CsPdRh2Te6 in No. 162 | DFT-r2SCAN | K0: 39 GPa
CuReO4 (copper(I) perrhenate) in No. 63 | r2SCAN+U+rVV10 | K0: 40 GPa [measured: CuReO4 (I41cd): bulk modulus 26 GPa (295 K, synchrotron X-ray diffraction in a diamond anvil cell with helium)]
F12PdV2 in No. 4 | r2SCAN+U+rVV10 | K0: 24 GPa
CuKRbSe4V in No. 5 | r2SCAN+rVV10 | K0: 23 GPa
BCoPd4 in No. 87 | DFT-r2SCAN | K0: 163 GPa
BHf5Si3 in No. 193 | DFT-r2SCAN | K0: 156 GPa
Bi2OS2 in No. 129 | r2SCAN+D4 | K0: 69 GPa
Cs2PdO2 in I4/mmm | r2SCAN+rVV10 | K0: 28 GPa
As3PdSbTe8Zr8 in No. 166 | DFT-r2SCAN | K0: 58 GPa
Cu3O6TaZn2 in No. 12 | DFT-r2SCAN | K0: 143 GPa
As16Bi31S32Tc in No. 6 | r2SCAN+rVV10 | K0: 38 GPa
zinc-blende cadmium(II) sulfide | DFT-r2SCAN | K0: 60 GPa [measured: CdS (P63mc): bulk modulus 59 GPa]
Mn23B6 in Fm-3m | DFT-r2SCAN | K0: 104 GPa
Ca2GeO4 (dicalcium germanate) in No. 62 | DFT-r2SCAN | K0: 93 GPa
KS4SiY in No. 4 | r2SCAN+rVV10 | K0: 30 GPa
NSr3Te in No. 63 | DFT-r2SCAN | K0: 25 GPa
KSe4Zr2 in No. 63 | r2SCAN+rVV10 | K0: 63 GPa
BaLaOs2SSnZr3 in No. 129 | DFT-PBEsol | K0: 86 GPa
PPd2 in No. 205 | DFT-r2SCAN | K0: 148 GPa
Co5FeGa4 in No. 123 | DFT-r2SCAN | K0: 186 GPa
AlCo6Fe5 in No. 71 | DFT-r2SCAN | K0: 201 GPa
C4GeMo2Ti3 in No. 194 | DFT-PBEsol | K0: 251 GPa
As5Ga2Os3 in No. 217 | DFT-r2SCAN | K0: 176 GPa
SnS2 (tin(IV) sulfide) in No. 62 | r2SCAN+rVV10 | K0: 41 GPa [measured: SnS2 (P-3m1): bulk modulus 27.9 GPa]
CsS2Y in No. 166 | r2SCAN+rVV10 | K0: 47 GPa
Au3Cs2Cu3S4 in No. 2 | r2SCAN+rVV10 | K0: 18 GPa
O6PaRb2Ta in No. 194 | DFT-r2SCAN | K0: 132 GPa
CdMg2S3 in No. 43 | DFT-r2SCAN | K0: 60 GPa
Be4CdTe5 in No. 4 | r2SCAN+rVV10 | K0: 56 GPa
C2TaZr in No. 141 | DFT-r2SCAN | K0: 284 GPa
NiB in I41/amd | DFT-r2SCAN | K0: 277 GPa
Ga3GeTe2 in No. 160 | r2SCAN+rVV10 | K0: 34 GPa